According to r2SCAN+rVV10, BaZn4Se5 [P-4m2] has a ΔE_f of -1.10 eV/atom.
According to DFT (r2SCAN), Sc7Ti2TaN10 [P-1] has a ρ_calc of 5.63 g/cm^3, an energy relative to competing phases of 16 meV atom⁻¹, a cohesive energy of 6.72 eV/atom and a total density of states (TDOS) at E_F of 0.24 per eV per atom.
At the hybrid DFT (HSE06) level, LiAgTiO3 [R3c] shows a mean atomic volume of 11.0 A^3/atom.
According to DFT (r2SCAN), Pd4SnAs [Pnma] has a spin polarization of the current (negative for minority spin) of 0.00 %, a ħω_p (minimum over directions) of 3.45 eV, a free-carrier plasma frequency along the direction where it is highest of 3.89 eV, an electron mean free path–resistivity product λρ_0 of 21.5 10⁻¹⁶ Ω m², a ρλ along the best axis of 19.0 10⁻¹⁶ Ω m² and a resistivity × electron MFP, worst axis of 23.4 10⁻¹⁶ Ω m².
At the Boltzmann equation in the hybrid HSE06 level, LiGaAl2SnAs4 [R3m] (temperature: 300) shows a direction-averaged lattice thermal conductivity κ_lat at 300 K from the HSE06 phonon BTE of 11.85 W/m·K, a smallest eigenvalue of the HSE06 κ_l tensor at 300 K of 2.79 W/m·K, a maximum-to-minimum directional phonon thermal conductivity ratio at 300 K from HSE06 of 5.9, a mean phonon Γ/ω (HSE06, 300 K) of 1.1 % and a κ_C/(κ_P + κ_C) at 300 K (phonon BTE, HSE06) of 1.54 %.
At the hybrid DFT (HSE06) level, La5Si3O13 [P63/m] shows a computed band gap of 0.47 eV.
According to r2SCAN+U, Ni5O8 [P-1] has a mean atomic volume of 9.2 A^3/atom.
At the DFT (r2SCAN) level, CrB-type TaB shows a ΔE_f of -0.89 eV/atom.
According to perturbation theory (r2SCAN), GaAsO4 [I41md] (temperature: 300, bands: hse06, carriers: electrons, doping: 19) has a clamped-ion permittivity ε_∞ used for AMSET transport calculations of 4.4.
According to r2SCAN+rVV10, the InGa3S4 (20-1) surface [P21/m] has a surface energy γ of 0.40 J/m2.
At the r2SCAN+rVV10 level, La3BiO3Se3 [R-3m] shows a total magnetic moment per atom of 0.00 μB/atom.
According to r2SCAN+U, monoclinic V2O3 has a mean atomic volume of 10.1 A^3/atom. Experiment gives it a volume of 10.01 Å³/atom (diffraction).
According to Meep, on r2SCAN with the gap of HSE06, Ni2MnS3 [P63/mmc] (gap: HSE06) has a reticle-induced offset in best focus between two pitches of 7.9 nm and a dense L/S contrast of the mask of 99.8 %.
According to DFT (r2SCAN), TlBa2PbO6 [C2/m] has a ρ_calc of 8.20 g/cm^3, an energy relative to competing phases of 83 meV atom⁻¹, a cohesive energy of 4.29 eV/atom and a total density of states (TDOS) at E_F of 0.32 per eV per atom.
According to DFT (r2SCAN), TaC [P63/mmc] has a ρ_calc of 14.20 g/cm^3, an energy relative to competing phases of 52 meV atom⁻¹, a cohesive energy of 8.42 eV/atom and a total density of states (TDOS) at E_F of 0.29 per eV per atom. In the lab, TaC (NaCl type, Fm-3m) shows a density of 14.5 g/cm³ (X-ray density) and a cohesive energy of 8.49 eV per atom.
At the r2SCAN+rVV10 level, γ-In2Se3 [P61] shows a modulus of elasticity in shear of 14 GPa and a tensile modulus of 35 GPa.